First-principles data

| Compound | Symmetry | System | measured | Method | Remark | Result |
|---|---|---|---|---|---|---|
| wurtzite gallium nitride | - | - | band gap = 3.44 eV (wurtzite, 300 K) | GW (G0W0@LDA) | - | computed min. direct gap 2.933 eV |
| O8Sc2TaV | I-4, #82 | +3% (001) biaxial strain | - | PET-MAD-S 1.6 (machine-learned potential) | - | cell volume per atom 11 A^3/atom |
| ordered GeS0.25Se0.75 | Pm, #6 | +2.4% (001) biaxial strain | - | rev-vdW-DF2 | - | cell volume per atom 24 A^3/atom |
| BiS2 | C2/m | +1.6% uniaxial strain along [100] | - | MACE-MPA-0+D3(BJ) (machine-learned potential) | - | energy difference ΔE with respect to the unstrained lattice 1.185 meV/atom; uniaxial tensile stress (negative in compression) 1.037 GPa |
| FeS4Ta | Cmmm, #65 | - | - | DFT-LDA | - | density of electronic states g(E) within roughly 0.4 eV on either side of the Fermi level 0.693 states/eV per atom; highest spin moment of any atom 1.141 μ_B |
| InLiO | P4/mmm, #123 | - | - | GGA-PBEsol | - | computed band gap 0.0 eV |
| ferroelectric sodium nitrite | - | - | volume = 13.00 Å³/atom (30 K, diffraction) | CHGNet 0.3.0 (machine-learned potential) | doubtful: it relaxed to a cell whose proportions differ from the given one's by over 8% | cell volume per atom 14 A^3/atom |
| BiGeSbSe4 | R3m, #160 | - | - | rev-vdW-DF2 | - | formation energy -0.1 eV atom⁻¹ |